formula & space group & theory & calculated E$_{g}$ [eV] & experiment \\
\hline
Cu$_{3}$CsS$_{3}$ & No. 223 & r2SCAN & 0.00 & - \\
LiVO3 & R-3 & HSE06 & 4.08 & LiVO3 (C2/c): band gap = 3.1 eV (powder, 295 K, diffuse reflectance) \\
Ca4TiN4 & P-1 & HSE06+D3 & 2.61 & - \\
CdNH$_{2}$I & No. 62 & HSE06 & 3.56 & - \\
Cu2CdGeTe3S & Cm & HSE06 & 0.84 & - \\
Cs$_{2}$TeO$_{3}$ & No. 150 & HSE06 & 4.76 & - \\
SiTe & No. 36 & HSE06 & 0.99 & SiTe (amorphous): optical gap = 1.24 eV (mobility edge to mobility edge transition, pump-probe reflectivity) \\
AlRb$_{6}$Sb$_{3}$ & No. 11 & HSE06 & 0.86 & - \\
CdPt$_{2}$Sr$_{2}$ & No. 71 & r2SCAN+rVV10 & 0.00 & - \\
Sc2Te & Pnma & r2SCAN & 0.00 & - \\
In$_{2}$Sc$_{4}$O$_{9}$ & No. 165 & r2SCAN & 4.34 & - \\
BeGeAs2 & I-42d & HSE06 & 1.30 & - \\
olivine-type Mg$_{2}$GeSe$_{4}$ & - & r2SCAN & 1.85 & band gap = 2.02 eV (orthorhombic, single crystal) \\
cubic HfPbO$_{3}$ & - & G0W0 with spin-orbit coupling & 3.32 & HfPbO3 (perovskite, Pbam): band gap = 3.4 eV (optical measurement) \\
B1 SrTe & - & HSE06 & 2.48 & smallest direct gap = 3.6 eV (optical spectroscopy) \\
ordered HgSe$_{0.5}$S$_{0.5}$ & No. 156 & TASK & 0.00 & - \\